crystal, space group, system, functional, remark, result, experiment
cubic BaO3Zr, -, -, PBE, -, volume per atom 15.3 Å^3/atom, volume = 14.73 Å³/atom (diffraction)
ZnO, F-43m, -, LDA, -, shear modulus (VRH average) 40.39 GPa; isotropic Young's modulus in the Voigt–Reuss–Hill (VRH) scheme 111.9 GPa; energy difference ΔE with respect to the wurtzite phase 6.56 meV atom⁻¹, "ZnO (P63mc): Young's modulus = 123.5 GPa (bulk reference value, conventional grain size); ZnO (wurtzite, P63mc): shear modulus = 43 GPa (Voigt average from measured single-crystal stiffnesses)"
ordered WSe1.5Te0.5, #156, at 8 gigapascals, rev-vdW-DF2, -, harmonic mean of the directional hole effective masses 0.801 m_0, -
Li3VO4, Pmn21, +1.5% biaxial strain in the (001) plane, PBEsol, -, first-shell V bond distance (max.) 1.724 Å; lattice strain perpendicular to the (001) planes -1.502 %, -
In5Al2N7 (indium aluminum nitride), #5, -, PET-OMat-S (machine-learned potential), without LO-TO splitting, highest Γ-point phonon frequency 652 cm^-1, -
CGePb2, #8, -, r2SCAN, -, E_form 0.87 eV atom⁻¹, -
hexagonal Si2W, #180, -, LDA, -, volume per atom 13.2 Å^3/atom, Si2W (I4/mmm): volume = 13.48 Å³/atom (diffraction)
ZrS3, P21/m, +1% biaxial strain in the (001) plane, r²SCAN+D3(BJ), -, first-shell S bond distance (max.) 2.744 Å; lattice strain perpendicular to the (001) planes -0.587 %, -
LiInO2 (lithium indium oxide), #166, -, PBEsol, -, total-energy difference E − E_P4/mmm -263.5 meV atom⁻¹, -
Cu2Li2SeTe, #99, -, PBEsol, doubtful, harmonic mean of the directional hole effective masses 0.292 m_0, -
ordered InSe0.25S0.75, #1, +1.5% (001) biaxial strain, PET-OMAD-S+D3(BJ) (machine-learned potential), -, volume per atom 22.4 Å^3/atom, -
PbZrO3 (lead zirconium oxide), #38, +3% (100) biaxial strain, RPBE, -, volume per atom 16.0 Å^3/atom, unstrained PbZrO3 (Amm2): volume = 14.36 Å³/atom (diffraction)
SnSi3, R3m, -, LDA, -, volume per atom 22.6 Å^3/atom, -
ZrNbSe4 (zirconium niobium selenide), #164, -, PBE+D3(BJ), -, volume per atom 22.3 Å^3/atom, -
CdSSeZn, #156, +0.5% (0001) biaxial strain, PBE, -, a-axis length 4.140 Å; cell length c 6.736 Å; mass per unit volume 4.796 g/cm^3; average distance from each atom to its closest neighbor 2.446 Å; distance from cadmium to the closest atom in its first coordination shell 2.555 Å; first-shell Cd bond distance (max.) 2.680 Å, -
ordered Ta0.5Nb0.5P, #44, under uniaxial strain of -0.5% in the [100] direction, PBE, -, first-shell Nb bond distance (max.) 2.542 Å; avg. transverse strain εT 0.163 %, -
Ge2SbGaTe5, P3m1, -0.8% biaxial strain in the (0001) plane, rev-vdW-DF2, -, volume per atom 28.2 Å^3/atom, -
Sn5C3 (tin carbide), #8, -, r2SCAN, -, C-site bond length averaged over the 4 nearest neighbours 2.283 Å, -
NbV3O8 (niobium vanadium oxide), #12, -, HSEsol, -, computed bandgap 0.00 eV, -
SnCdF4, R-3m, -, PBE, -, mass per unit volume 5.543 g/cm^3; average distance from each atom to its closest neighbor 2.399 Å; a-axis length 4.047 Å; cell length c 19.46 Å; Sn-site bond length averaged over the 8 nearest neighbours 2.508 Å, -
ScAlO3 (scandium aluminum oxide), #140, -, PBEsol, doubtful, harmonic mean of the directional hole effective masses 1.098 m_0, -
C2NbSi, #156, -, PBEsol, -, mass per unit volume 4.978 g/cm^3; average distance from each atom to its closest neighbor 1.956 Å; a-axis length 3.188 Å; cell length c 16.49 Å; Nb-site bond length averaged over the 4 nearest neighbours 2.066 Å, -
Pb2NbSnO6 (lead niobium tin oxide), #25, -, PBEsol, -, mass per unit volume 8.664 g/cm^3; average distance from each atom to its closest neighbor 2.106 Å; a-axis length 4.092 Å; lattice parameter b 8.179 Å; cell length c 4.135 Å; Nb-site bond length averaged over the 5 nearest neighbours 2.000 Å, -
ordered InP0.5Sb0.5, #160, "(0001) plane strained biaxially by +2%, remaining dimensions unchanged", PBE, -, average distance from each atom to its closest neighbor 2.688 Å; distance from antimony to the closest atom in its first coordination shell 2.830 Å; first-shell Sb bond distance (max.) 2.889 Å, -
Cl8S2Sb2Zn3, #12, -, PET-MAD-S 1.6 (machine-learned potential), -, shear modulus (VRH average) 13.81 GPa; isotropic Young's modulus in the Voigt–Reuss–Hill (VRH) scheme 34.98 GPa; isotropic Poisson ratio (VRH) 0.266; polycrystalline longitudinal sound velocity 3.472 km s⁻¹; vt (polycrystal) 1.960 km s⁻¹; θD^el 224.3 K, -
W2MoO9 (tungsten molybdenum oxide), #65, -, LDA, -, computed bandgap 0.00 eV, -
Al8C3Ge3, #12, -, PBEsol, -, volume per atom 15.9 Å^3/atom, -
HfTa2NbC4 (hafnium tantalum niobium carbide), #65, under uniaxial strain of -1.5% in the [100] direction, LDA, -, DOS near EF (about ±0.2 eV) 0.321 states/eV per atom, -
Co-Cu-Sn compound CoCu2Sn, #123, -, PBE, -, volume per atom 13.8 Å^3/atom, -
CoTe2 (cobalt telluride), -, atomically thin sheet, PBEsol, -, a-axis length 3.561 Å; average distance from each atom to its closest neighbor 2.513 Å; thickness t measured between outermost atomic centres 2.889 Å, -
H6LaO6Y, #174, "(0001) plane strained biaxially by +2.4%, remaining dimensions unchanged", r2SCAN, -, average distance from each atom to its closest neighbor 1.187 Å; distance from lanthanum to the closest atom in its first coordination shell 2.559 Å; first-shell La bond distance (max.) 2.601 Å, -
Ta2CrC3 (tantalum chromium carbide), #71, -, SevenNet-0 (machine-learned potential), -, shear modulus (VRH average) 117.5 GPa; isotropic Young's modulus in the Voigt–Reuss–Hill (VRH) scheme 311.3 GPa; isotropic Poisson ratio (VRH) 0.325; polycrystalline longitudinal sound velocity 6.203 km s⁻¹; vt (polycrystal) 3.161 km s⁻¹; θD^el 480.2 K, -